Calculated properties

Formula & Space group & experiment & Theory & ΔH$_f$ [eV per atom] \\
\hline
monoclinic Cs$_4$Al$_2$O$_4$(O$_2$) & C2/m & - & r2SCAN0 & -2.18 \\
cubic LiMg$_6$ScO$_8$ & Fm-3m & - & r2SCAN+rVV10 & -3.07 \\
cubic ThRu$_4$Sb$_{12}$ & Im-3 & - & r2SCAN meta-GGA & -0.38 \\
cubic ordered Ga$_{0.25}$Al$_{0.75}$As & P-43m & - & HSE06 hybrid DFT & -0.57 \\
monoclinic ZnBeSi$_2$N$_4$ & Pc & - & r2SCAN meta-GGA & -1.15 \\
orthorhombic TlAgCd$_2$Te$_4$ & Pmn2$_1$ & - & r2SCAN+rVV10 & -0.30 \\
orthorhombic Na$_3$Ag$_2$AuS$_3$ & Cmcm & - & r2SCAN meta-GGA & -0.72 \\
tetragonal ZrMo$_4$Ge$_3$ & I4/mcm & - & r2SCAN meta-GGA & -0.10 \\
orthorhombic Mn$_{16}$Ge$_3$SbTe$_8$ & Cmmm & - & r2SCAN meta-GGA & -0.38 \\
Na2LaO2 & P-3m1 & - & r2SCAN+rVV10 & -2.27 \\
Ag2HgZn2 & P4/mbm & - & r2SCAN+rVV10 & 0.03 \\
InBi3 & Im-3m & - & r2SCAN+rVV10 & 0.04 \\
hexagonal Hf$_3$Te$_4$ & P6$_3$/m & - & r2SCAN+rVV10 & -0.87 \\
orthorhombic WReO$_4$ & P2$_1$2$_1$2 & - & r2SCAN+U & -1.82 \\
rhombohedral ScIn$_3$S$_6$ & R3 & - & r2SCAN meta-GGA & -1.09 \\
monoclinic Tl$_3$InSb$_2$Te$_2$Se$_4$ & C2/m & - & r2SCAN meta-GGA & -0.42 \\
PdCr2F8 & P-1 & - & r2SCAN+U & -2.57 \\
Sc4Ni2Rh2SnTe3 & Cmm2 & - & r2SCAN+rVV10 & -1.01 \\
monoclinic Li$_4$HgP$_2$ & Cc & - & r2SCAN+rVV10 & -0.60 \\
orthorhombic ordered Ba$_{0.8}$Sr$_{0.2}$O & Cmcm & - & HSE06 hybrid DFT & -2.58 \\
A15 V$_3$Si & Pm-3n & formation enthalpy = -163 kJ/mol, or -0.423 eV per atom (give or take 0.018, at 298.15 K, by fluorine combustion calorimetry) & r2SCAN meta-GGA & -0.51 \\
rhombohedral Y$_4$CON$_2$ & R-3m & - & r2SCAN meta-GGA & -1.92 \\
orthorhombic TlPbMn$_2$SeBr$_5$ & Amm2 & - & r2SCAN+U+rVV10 & -1.08 \\
hexagonal NaC$_6$ & P-6m2 & - & r2SCAN meta-GGA & 0.04 \\
rhombohedral MgPt$_2$Al$_4$ & R-3m & - & DFT (PBEsol) & -0.76 \\
monoclinic ordered Ge$_{0.5}$Si$_{0.5}$ & P2$_1$ & - & HSE06 hybrid DFT & 0.01 \\
rhombohedral Li$_6$La$_5$Se$_8$ & R-3m & - & r2SCAN+rVV10 & -1.85 \\
rhombohedral HfTi$_2$Nb$_4$Mo & R-3m & - & DFT (PBEsol) & 0.00 \\
cubic LiBa$_2$ReH$_6$ & Fm-3m & - & r2SCAN meta-GGA & -0.46 \\
rhombohedral SnO & R3 & SnO (P4/nmm): formation enthalpy = -285.8 kJ/mol (298 K) & r2SCAN+rVV10 & -1.34 \\
tetragonal SrRu$_2$Rh$_2$B$_4$ & P-4 & - & r2SCAN meta-GGA & -0.48 \\
tetragonal Ca$_5$Fe$_2$N$_4$ & P4/ncc & - & r2SCAN meta-GGA & -0.81 \\